FePt$_{5}$ (space group Cmmm) / PET-OMat-S (machine-learned potential) / Voigt–Reuss–Hill shear modulus 72.80 GPa / Young's modulus (Voigt–Reuss–Hill average) 191.8 GPa / Poisson's ratio (Voigt–Reuss–Hill average) 0.318 / isotropic aggregate V$_{P}$ 3.799 km s⁻¹ / v$_{t}$ (polycrystal) 1.965 km s⁻¹ / θ$_{D}$^el 264.7 K
FrKF$_{2}$ (space group R$\bar{3}$m), -3.6% isotropic strain within the (0001) plane / r2SCAN / cell volume per atom 22.9 A^3/atom
ordered Hf$_{0.8}$Zr$_{0.2}$ (space group I4/m) / BEEF-vdW / density of states within about 0.2 eV of the Fermi energy 1.481 states/eV per atom
Cd5STe4 (space group I-4m2) / PET-OMAD-S (machine-learned potential) / formation enthalpy -0.41 eV atom⁻¹
Ba$_{4}$PtP (space group P2/m), +1% isotropic strain within the (010) plane / r2SCAN / longest P–X distance (X = first-shell neighbor) 3.176 Å
WV$_{2}$ (space group Fd$\bar{3}$m) / HSE06 / minimum optical phonon frequency ω$_{min}$ at the Γ point (imaginary modes negative) 156.6 cm-1
ordered In$_{0.5}$Ga$_{0.5}$S$_{0.25}$Te$_{0.75}$ (space group P3m1), -3% isotropic strain within the (0001) plane / rVV10 / cell volume per atom 30.7 A^3/atom
CrIr$_{3}$ (space group Pm$\bar{3}$m) / SevenNet-l3i5 (machine-learned potential) / cell volume per atom 14.0 A^3/atom
Pd2Ga3 (space group P-3m1) / WC / density of states within about 0.2 eV of the Fermi energy 0.286 states/eV per atom
ordered Ta$_{0.25}$Nb$_{0.75}$As$_{0.5}$P$_{0.5}$ (space group Cm), -2.4% isotropic strain within the (001) plane / r2SCAN (remark: without LO-TO splitting) / ω$_{max}$(Γ) 403 cm-1
Li2MgCd (space group Fm-3m) / r2SCAN / mass density 3.385 g cm⁻³ / average nearest-neighbor distance 2.884 Å / length of lattice vector a 6.661 Å / average Cd-site bond length (8 nearest neighbors) 2.884 Å
YCuAl$_{5}$ (space group P4/mmm) / mBEEF / formation enthalpy -0.31 eV atom⁻¹
cadmium indium selenide (CdIn$_{2}$Se$_{4}$) (space group I$\bar{4}$2m) / r2SCAN (remark: doubtful) / ε$_{s}$ 10.2
hafnium disulfide (HfS$_{2}$) (space group Fd$\bar{3}$m) / PET-MAD-S 1.6+D3(BJ) (machine-learned potential) / average lattice thermal conductivity at 300 K 5.573 W/mK / average lattice thermal conductivity of the isotopically pure crystal at 300 K 5.611 W/mK
CaCdO$_{2}$ (space group Pnma) / r2SCAN+D4 / conduction-band effective mass 0.30 m0
4H-silicon carbide, under 5 GPa pressure / MS0 / cell volume per atom 10.2 A^3/atom; vs observed: SiC (R3m) at ambient pressure: volume = 10.35 Å³/atom (diffraction)
α-molybdenum ditelluride, ε_[11$\bar{2}$0] = +1%, uniaxial / M08-HX / calculated E$_{g}$ (direct) 3.309 eV; vs observed: unstrained MoTe2 (P63/mmc): smallest direct gap = 1.06 eV (spectroscopic ellipsometry)
ordered CsCaBr$_{2.5}$Cl$_{0.5}$ (space group Amm2) / PBEsol / cell volume per atom 34.7 A^3/atom
ScRhPtIn (space group I$\bar{4}$m2) / LDA / density of states within about 0.2 eV of the Fermi energy 0.278 states/eV per atom / mean Fermi velocity ⟨v$_{F}$⟩ 7.193 10⁵ m/s
tricalcium aluminate (Ca$_{3}$Al$_{2}$O$_{6}$) (space group I4/mmm), under 6 GPa pressure / BLYP / cell volume per atom 11.6 A^3/atom; vs observed: Ca3Al2O6 (Pm-3m) at ambient pressure: volume = 13.43 Å³/atom (diffraction)
KYSe2 (space group P-3m1) / PET-OMAD-S+D3(BJ) (machine-learned potential) / cell volume per atom 27.1 A^3/atom
ordered AlP$_{0.25}$Sb$_{0.75}$ (space group P$\bar{4}$m2) / HSE06 / calculated energy band gap 1.47 eV
ordered Mg$_{0.5}$Hg$_{0.5}$S$_{0.75}$Se$_{0.25}$ (space group R3m) / HISS / calculated E$_{g}$ (direct) 1.509 eV
Si$_{2}$GeGa (space group Cm) / LDA / density of states within about 0.2 eV of the Fermi energy 0.226 states/eV per atom